Task: estimate the r2SCAN+rVV10 result for GeSbTe3 in R3m.
Answer: plasma frequency ωp along a 4.28 eV, plasma energy along the b direction 4.28 eV, intraband plasma frequency for c-axis polarisation 3.18 eV and maximum plasma frequency over all directions 4.28 eV

Task: estimate the r2SCAN result for the (02-21) surface of Ag6Zn7 in R-3m.
Answer: surface formation energy 1.07 J/m2

Q: What does PBEsol give for Hf2InN in P63/mmc (temperature: 300, grain: 20)?
A: The relative contribution of four-phonon processes to the scattering of heat-carrying modes at room temperature, from the Boltzmann transport equation with the PBEsol functional is 14.2 % and the phonon mean free path at 50% cumulative lattice thermal conductivity at room temperature (BTE, PBEsol) is 41.5 nm.

Task: estimate the PBEsol result for InCoSc2 in P4/mmm.
Answer: bulk elastic modulus 92 GPa

Task: estimate the HSE06 result for zinc-blende CdS in F-43m.
Answer: V/N 25.5 Å³ per atom
Experiment gives CdS (F-43m) a volume of 24.81 Å³/atom (diffraction).

Q: What does TASK give for SrGe4O9 in P321?
A: The TASK-calculated energy separation between the lowest direct gap and the fundamental gap is 0.00 eV.

Task: estimate the r2SCAN+rVV10 result for CuPN2 in I-42d.
Answer: phononic thermal conductivity κph parallel to the crystallographic a axis at room temperature from the BTE at the r2SCAN level 15.36 W m-1 K-1, r2SCAN lattice thermal conductivity κL in the b direction at room temperature from the phonon Boltzmann equation 15.36 W m-1 K-1, κL along c at room temperature (r2SCAN-BTE) 19.32 W m-1 K-1, κ-weighted median phonon MFP (r2SCAN, BTE, 300 K) 342.5 nm, average LTC at room temperature excluding isotope scattering, from r2SCAN Boltzmann transport calculations 16.74 W m-1 K-1 and 4ph scattering rate Γ_4ph normalised by the total rate for heat-carrying modes at room temperature (BTE with r2SCAN force constants) 17.0 %

Q: What does HSE06 give for Mn4Cu3SrO12 in Im-3?
A: The frequency of the highest optical mode at Γ calculated with the HSE06 hybrid functional, neglecting LO–TO splitting is 703 cm⁻¹, the band strength A of the most intense infrared absorption with the HSE06 hybrid functional is 12895 km/mol per formula unit, the volume-normalized sum of all IR mode intensities calculated with HSE06 is 153.22 km/mol per Å³, the relative contribution of the most intense peak to the total infrared intensity at the HSE06 level is 45 % and the frequency ω of the mode with the highest IR intensity at the HSE06 level is 307 cm⁻¹.

Q: What does HSE06 give for Sn3Zn2O8 in P4332?
A: The calculated E_gap is 3.51 eV.

Q: What does r2SCAN give for Ti3AlRbO8 in Cm?
A: The net spin moment is 0.00 μ_B/atom.

Q: What does Boltzmann equation in r2SCAN+rVV10 give for GaMgAgTe3 in Cm?
A: The ratio of coherence conductivity κc to total lattice thermal conductivity κL at room temperature (BTE with the r2SCAN functional) is 3.11 %, the r2SCAN+rVV10 anisotropy ratio (max/min) of the lattice thermal conductivity at room temperature is 1.5, the minimum over directions of the lattice thermal conductivity (LTC) at room temperature using r²SCAN with a dispersion correction is 1.68 W m-1 K-1, the r2SCAN+vdW average phonon linewidth-to-frequency ratio at room temperature is 2.6 % and the directionally averaged lattice thermal conductivity κL at room temperature from the r2SCAN phonon BTE is 1.98 W m-1 K-1.

Q: What does Boltzmann equation in r2SCAN give for CuNa4O3 in Cc (temperature: 300) (remark: without scattering by spins)?
A: The directionally averaged lattice thermal conductivity κL at room temperature from the r2SCAN phonon BTE is 1.15 W m-1 K-1, the smallest principal value of the lattice thermal conductivity tensor at room temperature from the Boltzmann transport equation with r²SCAN is 1.05 W m-1 K-1 and the ratio of largest to smallest principal lattice thermal conductivity at room temperature from the phonon Boltzmann equation at the r²SCAN level is 1.18.

Task: estimate the r2SCAN result for Mn7GeN2 in P4/mmm.
Answer: ΔHf -0.34 eV per atom

Task: estimate the a fit to the RPA's screening (on r2SCAN's bands) result for MgGe2O5 in Pbam.
Answer: screening parameter 1.46 Å⁻¹

Task: estimate the r2SCAN's bands fitted to HSE06's (with spin-orbit coupling) result for SnBe2GeAs4 in I-4.
Answer: Eg of the adopted band structure in HSE06 with spin-orbit interaction 1.19 eV

Q: What does Boltzmann equation in r2SCAN give for SnHg2SiP4 in I-4?
A: The ratio of coherence conductivity κc to total lattice thermal conductivity κL at room temperature (BTE with the r2SCAN functional) is 2.91 %, the ratio of largest to smallest principal lattice thermal conductivity at room temperature from the phonon Boltzmann equation at the r²SCAN level is 1.18, the smallest principal value of the lattice thermal conductivity tensor at room temperature from the Boltzmann transport equation with r²SCAN is 1.73 W m-1 K-1, the average frequency-normalised phonon broadening at room temperature at the r2SCAN level is 1.4 % and the average lattice thermal conductivity at room temperature (r2SCAN) is 1.94 W m-1 K-1.

Task: estimate the HSE06, with r2SCAN's spin-orbit correction result for BaNaTeF in P4/nmm.
Answer: calculated photodiode Eg 3.30 eV

Q: What does r2SCAN+rVV10 give for a (1 1 0)-oriented surface of GaY2 in Pnma?
A: The vacuum work function is 3.27 eV.

Task: estimate the HSE06, with r2SCAN's spin-orbit correction result for Ag4SiO4 in P42/n.
Answer: calculated photodiode Eg 1.84 eV

Q: What does r2SCAN give for ZnSiAsP in I212121?
A: The optical dielectric constant calculated with r2SCAN is 10.15.

Task: estimate the optB86b-vdW result for beta-TaON in P21/c.
Answer: net spin moment 0.00 μ_B/atom

Task: estimate the r2SCAN+rVV10 result for In2RhY in Cmcm (spin-paired calculation).
Answer: ΔHf -0.73 eV per atom

Q: What does r2SCAN give for PbBaLi2O4 in I-42m?
A: The V/N is 14.5 Å³ per atom.

Task: estimate the r2SCAN result for Cu2ZnIn2S5 in C2221 (temperature: 300).
Answer: r2SCAN Boltzmann-transport lattice thermal conductivity κl along the best-conducting direction at room temperature 7.85 W m-1 K-1, average LTC at room temperature excluding isotope scattering, from r2SCAN Boltzmann transport calculations 7.51 W m-1 K-1, 4ph scattering rate Γ_4ph normalised by the total rate for heat-carrying modes at room temperature (BTE with r2SCAN force constants) 17.7 %, κ-weighted median phonon MFP (r2SCAN, BTE, 300 K) 184.3 nm, phononic thermal conductivity κph parallel to the crystallographic a axis at room temperature from the BTE at the r2SCAN level 6.97 W m-1 K-1 and r2SCAN lattice thermal conductivity κL in the b direction at room temperature from the phonon Boltzmann equation 7.85 W m-1 K-1